First-principles data

Compound & Symmetry & System & Theory & Calculated width of the largest electronic gap close to E$_F$ [eV] & Calculated HOMO-LUMO gap [eV] & expt. \\
\hline
SnS$_2$ (stannic sulfide) & C2/m & tellurium-for-sulfur substitution, substituted fraction x = 1/24 & DFT-LDA & 1.584 & 1.584 & undoped SnS2 (P-3m1): band gap = 2.28 eV (single crystal, 300 K, indirect, XPS and IPES) \\
orthorhombic lanthanum scandium oxide & Pnma & sulfur-for-oxygen substitution (4-fold site), substituted fraction x = 1/24 & HSE & 5.333 & 5.333 & undoped LaScO3 (Pnma): band gap = 6.0 eV (onset of optical conductivity) \\
MgZn$_7$S$_5$Te$_3$ & Cm & - & GGA-PBEsol & 0.940 & 0.940 & - \\
Al$_4$PAs$_2$Sb & I$\bar{4}$2m & - & HSE & 1.822 & 1.822 & - \\